When CaHfN2 (space group P63/mmc) is calculated with DFT-r2SCAN, the calculated direct gap Eg^dir is 1.59 eV. When Sr3Cd2P2Se2 (space group R-3m) is calculated with DFT-HSE06, the calculated direct gap Eg^dir is 1.90 eV. We ran DFT-HSE06 on Y3IrO6 (space group R-3) and found that its calculated direct gap Eg^dir is 3.67 eV. We ran DFT-HSE06 on Ba2PdO3 (space group Immm, orthorhombic) and found that its calculated direct gap Eg^dir is 2.18 eV, its calculated Eg^SOC is 1.72 eV, its ρ is 6.83 g/cm^3 and its energy relative to the most stable decomposition products is -40 meV per atom. When LiSr2IrO6 (space group I4/m, tetragonal) is calculated with DFT-HSE06, the calculated direct gap Eg^dir is 0.59 eV. We ran DFT-PBEsol on LaYO3 (space group C2/m, monoclinic) and found that its calculated direct gap Eg^dir is 3.93 eV. When Cs2CuAlCl2F4 (space group P21/m) is calculated with DFT-HSE06, the calculated direct gap Eg^dir is 4.90 eV, the calculated Eg^SOC is 4.83 eV, the ρ is 2.78 g/cm^3 and the energy relative to the most stable decomposition products is 29 meV per atom. We ran HSE06+D3 on BeGaPSe (space group R3m, rhombohedral) and found that its calculated direct gap Eg^dir is 3.59 eV, its calculated Eg^SOC is 2.22 eV, its ρ is 4.29 g/cm^3 and its energy relative to the most stable decomposition products is 55 meV per atom. We ran DFT-HSE06 on LiCa2IBr2ClF (space group P1, triclinic) and found that its calculated direct gap Eg^dir is 5.69 eV. We ran DFT-HSE06 on CaHgSe2 (space group Pnnm, orthorhombic) and found that its calculated direct gap Eg^dir is 2.85 eV and its calculated Eg^SOC is 2.71 eV. When Sr2ZrGeO6 (space group I4/m, tetragonal) is calculated with DFT-HSE06, the calculated direct gap Eg^dir is 6.01 eV. We ran DFT-HSE06 on PbCdTeO6 (space group C2, monoclinic) and found that its calculated direct gap Eg^dir is 1.24 eV. We ran HSE06+D3 on Bi4Te3Se3 (space group R3m) and found that its calculated direct gap Eg^dir is 0.40 eV, its ρ is 8.15 g/cm^3 and its energy relative to the most stable decomposition products is 0 meV per atom. When Mg2Sn3O8 (space group P4332) is calculated with DFT-r2SCAN, the calculated direct gap Eg^dir is 3.16 eV. When Cu4Mo5O17 (space group P-1, triclinic) is calculated with DFT-HSE06, the calculated direct gap Eg^dir is 1.99 eV, the calculated Eg^SOC is 1.97 eV, the ρ is 5.16 g/cm^3 and the energy relative to the most stable decomposition products is 35 meV per atom. When AgCd2InS4 (space group P2/m, monoclinic) is calculated with HSE06+D3, the calculated direct gap Eg^dir is 1.20 eV, the calculated Eg^SOC is 1.19 eV, the ρ is 5.16 g/cm^3 and the energy relative to the most stable decomposition products is 76 meV per atom. When CsSbO2 (space group C2/c) is calculated with DFT-HSE06, the calculated direct gap Eg^dir is 3.47 eV and the calculated Eg^SOC is 3.46 eV. When CsNbB2O6 (space group Pmn21, orthorhombic) is calculated with DFT-HSE06, the calculated direct gap Eg^dir is 5.09 eV and the calculated Eg^SOC is 4.81 eV. We ran DFT-HSE06 on NaCuNb2S4 (space group P3m1, trigonal) and found that its calculated direct gap Eg^dir is 0.92 eV and its calculated Eg^SOC is 0.58 eV. We ran DFT-HSE06 on AgHg2BSe4 (space group I-4) and found that its calculated direct gap Eg^dir is 0.67 eV. Experiment gives CdTiO3 (Pnma) a band gap of 2.8 eV (powder, diffuse reflectance). We ran DFT-HSE06 on ferroelectric perovskite CdTiO3 (space group Pna21, orthorhombic) and found that its calculated direct gap Eg^dir is 3.98 eV and its calculated Eg^SOC is 3.98 eV. When BaZnH4 (space group Pnma, orthorhombic) is calculated with DFT-HSE06, the calculated direct gap Eg^dir is 4.05 eV. We ran DFT-HSE06 on BeCoAlO4 (space group Pnma, orthorhombic) and found that its calculated direct gap Eg^dir is 4.98 eV. When Ni6Fe2O9 (space group R-3) is calculated with DFT-HSE06, the calculated direct gap Eg^dir is 3.32 eV, the ρ is 6.19 g/cm^3 and the energy relative to the most stable decomposition products is 49 meV per atom. We ran DFT-HSE06 on Ba2SiTe4 (space group P21/m, monoclinic) and found that its calculated direct gap Eg^dir is 1.82 eV and its calculated Eg^SOC is 1.60 eV. When Cs2Cu2TiGeO6 (space group P2/c, monoclinic) is calculated with DFT-HSE06, the calculated direct gap Eg^dir is 2.81 eV and the calculated Eg^SOC is 2.56 eV. When In4AlAs5 (space group I-4m2, tetragonal) is calculated with DFT-HSE06, the calculated direct gap Eg^dir is 0.74 eV, the calculated Eg^SOC is 0.62 eV, the ρ is 5.24 g/cm^3 and the energy relative to the most stable decomposition products is 11 meV per atom. In the lab, SnO2 (rutile, P42/mnm) shows a band gap of 3.59 eV. When SnO2 (space group P321, trigonal) is calculated with DFT-HSE06, the calculated direct gap Eg^dir is 2.89 eV. In the lab, CuGeO3 (dehydrated dioptase type, R-3) shows a band gap of 3.47 eV (powder, 300 K, UV-VIS reflectance). When orthorhombic CuGeO3 (space group Pmma, orthorhombic) is calculated with r2SCAN+U+rVV10, the calculated direct gap Eg^dir is 2.66 eV. When CuBe2AlTe4 (space group I-4, tetragonal) is calculated with DFT-HSE06, the calculated direct gap Eg^dir is 2.39 eV and the calculated Eg^SOC is 2.13 eV. When BiMg2Sb3I4 (space group R3m) is calculated with HSE06+D3, the calculated direct gap Eg^dir is 1.62 eV, the calculated Eg^SOC is 0.79 eV, the ρ is 5.68 g/cm^3 and the energy relative to the most stable decomposition products is 82 meV per atom. We ran DFT-HSE06 on LiLu2CuSe4 (space group Pm, monoclinic) and found that its calculated direct gap Eg^dir is 2.45 eV and its calculated Eg^SOC is 2.19 eV.